| Formula | Symmetry | System | Theory | Remark | Result | measured |
|---|---|---|---|---|---|---|
| β-vanadium pentoxide | - | - | PBE+D3(BJ) | doubtful | electron effective mass 1.05 mₑ | - |
| Al$_2$NiRu | P4/mmm, #123 | - | LAK | - | DOS within ~0.4 eV of E$_F$ 0.341 states/eV per atom | - |
| (1 0 0) In$_3$P$_2$As surface | I-4m2, #119 | d$_{slab}$ = 6.4 Å | PBE+D3(BJ) | - | theoretical band gap 0.62 eV | - |
| CdI2-type magnesium iodide | - | - | PET-MAD-S 1.6+D3(BJ) (machine-learned potential) | - | V/N 33.8 Å³/atom | volume 34.18 Å³/atom (150 K, diffraction) |
| willemite-II silicon nitride | - | Ga$_\text{Si}$ center, 1-in-12 replacement | DFT-PBE | doubtful | cell spin magnetic moment 1 Bohr magnetons | - |
| 1T-PtSSe | - | - | PBE+D3(BJ) | - | E$_{form}$ -0.41 eV atom⁻¹ | - |
| NiPtFe | P3m1, #156 | - | DFT (r2SCAN) | - | DOS within ~0.4 eV of E$_F$ 0.799 states/eV per atom; spin polarisation of the electronic states near the Fermi level -60.29 %; highest spin moment of any atom 3.054 Bohr magnetons | - |
| GaInO$_3$ | R-3, #148 | - | SevenNet-l3i5 (machine-learned potential) | - | V/N 11.6 Å³/atom | GaInO3 (P63/mmc): volume 11.42 Å³/atom (diffraction) |
| BiSbTe$_3$ | R3m, #160 | 2D slab, 3-layer-thick film | PBE+D3(BJ) | doubtful | ionization potential (IP) 4.77 eV | - |
| Cr$_2$WP$_3$ | P-6m2, #187 | Nb$_\text{Cr}$ center, 1-in-8 replacement | r2SCAN+rVV10 | - | DOS within ~0.4 eV of E$_F$ 0.500 states/eV per atom | - |
| rhombohedral molybdenum disulfide | - | 2D slab, 4-layer-thick film | PBE+D3(BJ) | doubtful | ionization potential (IP) 5.30 eV | MoS2 (2H monolayer, P63/mmc): ionisation energy 6.02 eV (monolayer, UPS) |
| (0 0 1) V$_2$Ti$_2$HfN$_5$ surface | Immm, #71 | d$_{slab}$ = 7.5 Å | DFT-PBE | doubtful: it includes the strain energy of another functional's geometry | surface formation energy 2.62 J/m² | - |
| Ge$_2$Si$_3$ | Cm, #8 | neutral Li$_\text{i}$ center, simulation box of 30 atoms | DFT (LDA) | doubtful: the k-points may have missed a band edge, or a crossing of bands | theoretical largest E$_g$ near the Fermi energy 0.513 eV; theoretical gap between the highest occupied and lowest unoccupied levels 0.000 eV | - |
| (1 1 1) antifluorite magnesium germanide surface | - | d$_{slab}$ = 14.7 Å | rSCAN | - | ionization potential (IP) 3.40 eV | - |
| CdO | F-43m | (110) surface, 10.8 Å film | hybrid DFT (HSE06) | - | theoretical minimum direct band gap 1.496 eV | bulk CdO (rocksalt, Fm-3m): smallest direct gap 2.3 eV (optical band gap) |
| Zn5S3Te2 | C2 | (100) surface, 8.9 Å film | DFT-PBEsol | - | avg. NN distance r$_{NN}$ 2.317 Å; film thickness (nucleus to nucleus) 8.902 Å; minimum interatomic distance 2.144 Å | - |
| (11-20) ZnHgSe$_2$ surface | P3m1, #156 | d$_{slab}$ = 6.2 Å | PET-OMAD-S (machine-learned potential) | - | surface formation energy 0.23 J/m² | - |
| ScTlS2 | P63/mmc | Hg substituting for Tl, 1 in 8 | AM05 | doubtful: it includes the strain energy of another functional's geometry | energy of substitution 1.17 eV | - |
| (0 0 1) rock salt scandium nitride surface | - | d$_{slab}$ = 4.5 Å | DFT-PBE | - | electron affinity (EA) 2.85 eV | - |
| Sr$_2$SeS | P4/nmm, #129 | Sb$_\text{Se}$ center (site 2 of 2), dopant: Sb, 25% | WC | doubtful | cell spin magnetic moment 0.238 Bohr magnetons; highest spin moment of any atom 0.086 Bohr magnetons | - |
| (11-20) Cd$_2$SeTe surface | R3m, #160 | d$_{slab}$ = 6.7 Å | DFT-PBE | doubtful: it includes the strain energy of another functional's geometry | surface formation energy 0.23 J/m² | - |
| In12P6As3Bi2Sb | P1 | - | revPBE | doubtful: it includes the strain energy of another functional's geometry | E$_{form}$ -0.15 eV atom⁻¹ | - |
| chalcopyrite silver gallium sulfide | - | - | DFT-PBEsol | - | V/N 20.9 Å³/atom | volume 21.30 Å³/atom (diffraction) |
| In$_4$AsP$_3$ | P-43m, #215 | - | PET-OMat-S (machine-learned potential) | - | bulk modulus B$_0$ 55 GPa | - |
| AlPdLi$_2$ | F-43m, #216 | neutral V$_\text{Pd}$ center, simulation box of 32 atoms | DFT-PBE | doubtful | DOS within ~0.4 eV of E$_F$ 0.379 states/eV per atom | - |
| (0 1 0) Al$_4$As$_3$Sb surface | Cm, #8 | d$_{slab}$ = 4.1 Å | DFT-PBE | - | avg. NN distance r$_{NN}$ 2.450 Å; film thickness (nucleus to nucleus) 3.128 Å; minimum interatomic distance 2.414 Å | - |
| W$_2$Se$_3$S | Cm, #8 | 2D slab, 1L nanosheet | DFT (LDA) | - | theoretical band gap 1.62 eV | - |
| LiMg7 | P-6m2 | - | MEAM (force field) | - | V/N 22.6 Å³/atom | - |
| brucite H2MgO2 | P-3m1 | - | PBE+D3(BJ) | - | bulk modulus B$_0$ 56 GPa | bulk modulus 39.6 GPa (brucite) |
| Bi$_3$SbTe$_6$ | Pm, #6 | 2D slab, 1L nanosheet | PET-MAD-S 1.6+D3(BJ) (machine-learned potential) | - | cleavage energy E$_{cl}$ 0.33 J/m² | - |
| TaWS2Se2 | P3m1 | - | optB88-vdW | - | DOS within ~0.4 eV of E$_F$ 0.368 states/eV per atom | - |
| r-boron nitride | - | 2D slab, 1L nanosheet | vdW-DF2 | - | electron effective mass 1.02 mₑ | - |